Simulation summary

- ordered Zr0.5Ti0.5O2 (I4_1md), (110) surface, t_film = 7.1 Å: HSE06 theoretical smallest direct gap 4.317 eV; vs expt.: bulk Zr0.5Ti0.5O2 (alloy, Pbcn): band gap 3.65 eV (diffuse reflectance at room temperature)
- TiSn4S5Se5 (Cm): r2SCAN+D3(BJ) theoretical smallest direct gap 0.766 eV
- Ba2Zr3O8 (C2/m), (110) surface, 17.2 Å film: HSEsol theoretical smallest direct gap 5.312 eV
- UPAs (P4/nmm), (100) surface, 3.8 Å film: r²SCAN theoretical smallest direct gap 0.672 eV
- ordered Mg0.4Hg0.2Zn0.4Se (R3m), (11-20) surface, t_film = 4.1 Å: HSE06 theoretical smallest direct gap 3.088 eV
- LiSrP (P-6m2), (11-20) surface, t_film = 6.4 Å: LDA theoretical smallest direct gap 0.195 eV
- ordered Ge0.5Si0.5O2 (P-42_1m), (001) surface, t_film = 16.7 Å: HSE06@PBE theoretical smallest direct gap 2.917 eV
- CuBi3O6 (P2/m): optB86b-vdW theoretical smallest direct gap 0.578 eV
- K2MgGeSe4, (100) film, about 12 Å thick (on the ordered crystal's own axes): r²SCAN theoretical smallest direct gap 2.432 eV
- Al3B2As5 (R3m), (11-20) surface, 7.5 Å film: LDA theoretical smallest direct gap 0.967 eV
- PbSnS2 (C2/m), (010) surface, t_film = 10.3 Å: HISS theoretical smallest direct gap 0.211 eV
- CsSbF4 (C2), (100) surface, 15.1 Å film: HSE03 theoretical smallest direct gap 5.485 eV
- BaAgBi (P4/nmm), (100) surface, t_film = 5.0 Å: HISS+SOC theoretical smallest direct gap 0.173 eV
- ordered ZnSe0.4Te0.6 (Imm2), (100) surface, t_film = 4.2 Å: HSE12+SOC theoretical smallest direct gap 3.513 eV
- Sc2GaAlN4 (C2/m): HSE06 theoretical smallest direct gap 2.824 eV
- Ca3SeC3 (P-6m2), (11-20) surface, t_film = 8.1 Å: LDA theoretical smallest direct gap 0.785 eV
- LaInO3 (P6_3/mmc): PBEsol theoretical smallest direct gap 2.460 eV
- Ag3Cd2BiO6 (C2/m), (010) surface, t_film = 5.1 Å: r²SCAN theoretical smallest direct gap 0.431 eV
- LuCoO3 perovskite (Pnma), (100) surface, t_film = 10.8 Å: HSE06 theoretical smallest direct gap 2.787 eV
- Sr2PdO4 (Pbam), (010) surface, t_film = 14.6 Å: r2SCAN+D3(BJ)-ATM theoretical smallest direct gap 0.987 eV
- Y4N2Te3 (C2/m), (010) surface, 6.1 Å film: HSE06 theoretical smallest direct gap 1.267 eV
- B5SbAs4 (R3m), (11-20) surface, 3.4 Å film: HSE06 theoretical smallest direct gap 2.170 eV
- K2CdCl4 (C2/m), (100) surface, t_film = 17.2 Å: r2SCAN-L theoretical smallest direct gap 4.236 eV
- ScInS3 (P21/m), sheet, 1 layer: HSEsol theoretical smallest direct gap 3.050 eV, hole mass (harmonic mean over directions) 0.440 m_e
- SnZnS2 (Cm), isolated sheet, 1 ML: GW (G0W0 from PBE) theoretical smallest direct gap 4.133 eV
- Mg2GeSi2O8 (C2/m), (001) surface, 22.9 Å film: HSE06 theoretical smallest direct gap 4.269 eV
- LiLaAg2P2, slab cut parallel to the (10-10) plane, ~15 Å thick, indexed on the ordered crystal's axes: AM05 (remark: doubtful: the gap is so narrow that the bands may be crossed or inverted) theoretical smallest direct gap 0.160 eV
- CaInO2Cl (C2/m), (100) surface, t_film = 10.8 Å: HSE06 theoretical smallest direct gap 3.334 eV
- Sc5Ga2N7 (C2/m), (100) surface, t_film = 9.8 Å: TASK theoretical smallest direct gap 1.761 eV
- Li4SrBi2 (R-3m): HSE12 theoretical smallest direct gap 1.593 eV
- Sr2SbBr (I41/amd), (101) surface, 5.8 Å film: r²SCAN theoretical smallest direct gap 1.779 eV
- PbSe2 (I4/mcm), (100) surface, t_film = 9.6 Å: HSE06 theoretical smallest direct gap 0.761 eV